Within HSE06@PBE, WMoSe₂Te₂ [P3m1] (at 0.5 GPa) is found to have a calculated band gap of 0.95 eV.
Ti₂SiGe [Pmmm] was studied in PET-MAD-S 1.6 (machine-learned potential) (remark: without LO-TO splitting), where its highest Γ-point phonon frequency equals 376 1/cm.
Within PBEsol, InNbO₂ [R3̄m] is found to have a formation enthalpy of -1.73 eV per atom.
ScGaO₃ [C2/m] was studied in SevenNet-0 (machine-learned potential), where its K0 equals 138 GPa.
CuCd [Pm3̄m] was studied in LDA, where its near-Fermi-level density of states (DOS, window half-width ≈ 0.2 eV) equals 0.245 states/eV per atom.
BaIn₂SbP [P6₃mc] was studied in PBE, where its electron band mass equals 0.29 m_e.
Hf₂MoCN₂ [Imm2] was studied in PBE, where its V/N equals 11.5 Å³/atom.
WMoSSe3 [P3m1] (+2% biaxial strain in the (0001) plane) was studied in PBE0@PBE, where its calculated lowest direct bandgap equals 2.493 eV.
Hg₂CdSeTe₂ [I4̄m2] was studied in Stillinger-Weber (force field), where its V/N equals 31.9 Å³/atom.
SrAl₆HfO₁₂ [C2] (under biaxial strain of -1.5% in the (001) plane) was studied in HSE06@PBE, where its calculated lowest direct bandgap equals 5.307 eV.
Within PBE, Mg₅S₂SeTe₂ [I4̄m2] is found to have a V/N of 27.9 Å³/atom.
Cd₄SSe₂Te [P3m1] was studied in PET-MAD-S 1.6 (machine-learned potential), where its formation enthalpy equals -0.71 eV per atom.
Mg₃O₂S [P3̄m1] was studied in SevenNet-0 (machine-learned potential), where its K0 equals 95 GPa.
Li₃Au [Fm3̄m] was studied in MACE-MPA-0 (machine-learned potential), where its Hill-averaged shear modulus GH equals 12.20 GPa, its VRH Young's modulus equals 32.66 GPa, its elastic constant C11 equals 36.46 GPa, its elastic constant C12 equals 32.51 GPa, its elastic constant C44 equals 31.82 GPa and its Poisson's ratio νH in the Hill approximation equals 0.339.
Within PBE0@PBE, Ga₂AlN₃ [P6₃mc] is found to have a calculated lowest direct bandgap of 4.511 eV. As measured, Ga2AlN3 (alloy, P63mc) has a band gap of 4.09 eV (film, photoluminescence peak).
Within r2SCAN, Ge₄Si₃C₃ [R3m] (at 1.5 GPa) is found to have a calculated band gap of 0.00 eV.